DFT results

formula  space group  case  theory  average volume per atom [Å^3/atom]  measured
NiCoGeSi  P2$_1$  +3.6% uniaxial strain parallel to [010]  TPSS  11.6  -
CdMgSSe  P3m1  +0.5% uniaxial strain along [1-100]  CHGNet 0.3.0 (machine-learned potential)  26.6  -
Hg  P6/mmm  -0.8% uniaxial strain along [0001]  PBE  29.4  unstrained Hg (P21/c): volume = 45.13 Å³/atom (diffraction)
HfNb2TiC4  C2/m  +2.4% biaxial strain in the (001) plane  PBEsol  11.4  -
Al$_2$Ga$_2$PAs$_3$  Cm  +1% uniaxial strain parallel to [100]  GFN1-xTB (tight binding)  22.6  -
SnO2  P6222  -  PET-OMAD-S+D3(BJ) (machine-learned potential)  22.1  SnO2 (P42/mnm): volume = 11.91 Å³/atom (diffraction)
AuKSeO$_6$  P312  at 4 gigapascals  SevenNet-0 (machine-learned potential)  14.5  -
ordered Cd$_{0.5}$Hg$_{0.5}$Te  P3m1  -1% uniaxial strain parallel to [11$\bar{2}$0]  PBEsol+D3  32.6  -
HfSiC$_2$  P3m1  +1% uniaxial strain parallel to [0001]  PBEsol  13.0  -
LiCaHSnO4  P21  -  PBEsol  12.3  -
V2AlC MAX phase  P63/mmc  -  PBE  12.0  -
ordered Ta$_{0.5}$Nb$_{0.5}$N  C2/m  -  PBE  10.9  -
Bi$_2$Cs$_3$  C2/c  +1% uniaxial strain parallel to [100]  PBEsol  49.8  unstrained Bi2Cs3 (C2/c): volume = 50.91 Å³/atom (293 K, diffraction)
Al$_8$NaBa  Cmmm  -  PBE  22.6  -
ordered Ta$_{0.25}$Nb$_{0.75}$Co$_3$  Pmm2  -3.6% uniaxial strain parallel to [010]  r2SCAN  11.5  -
Ti2Ta3Nb3C4  P3m1  -  r2SCAN  13.7  -
SnTiBa$_2$O$_6$  P4/mmm  -  LDA  13.1  -
delafossite TaCuN$_2$  R$\bar{3}$m  -1% uniaxial strain parallel to [1$\bar{1}$00]  r2SCAN  12.3  unstrained TaCuN2 (R-3m): volume = 12.38 Å³/atom (293 K, diffraction)
ScNi4Ge2  P42/mnm  -  PBE  13.5  -
InGaAlN3  I4mm  -  PBE  11.2  -
CdSnMg$_2$Se$_4$  P4/mmm  -  MACE-MPA-0 (machine-learned potential)  23.5  -
SiO$_2$  C222$_1$  -  non-SCC DFTB (tight binding)  13.9  volume = 15.08 Å³/atom (diffraction)
Ga$_3$AlCdMgO$_8$  R3m  -  MACE-MPA-0 (machine-learned potential)  11.1  -
GaAlO$_3$  R3c  (11$\bar{2}$0) in-plane biaxial strain of -1%  PBE+D3  9.2  -
B20 NiSi  -  -  MACE-MPA-0 (machine-learned potential)  11.2  NiSi (Pnma): volume = 12.09 Å³/atom (diffraction)
Tl$_3$AsS$_3$  R3m  at 1 gigapascals  PBEsol  24.7  Tl3AsS3 (R3m) at ambient pressure: volume = 26.41 Å³/atom (diffraction)
Sn3Si  P-4m2  -0.8% uniaxial strain along [110]  PBEsol+D3(BJ)  30.2  -
fcc Sb  Fm$\bar{3}$m  -  LAK  29.2  volume = 24.49 Å³/atom (diffraction)
CdNaSb  Pnma  (100) in-plane biaxial strain of -2.4%  SevenNet-0 (machine-learned potential)  27.6  -
β-Si3N4  P63/m  at 4 GPa  PBE  10.4  Si3N4 (P63/m) at ambient pressure: volume = 10.39 Å³/atom (200 K, diffraction)
alpha-As  -  -  PBEsol  20.9  volume = 21.30 Å³/atom (4 K, diffraction)
Pt$_6$GeSi$_2$  P$\bar{6}$  at 9 gigapascals  PBEsol  14.1  -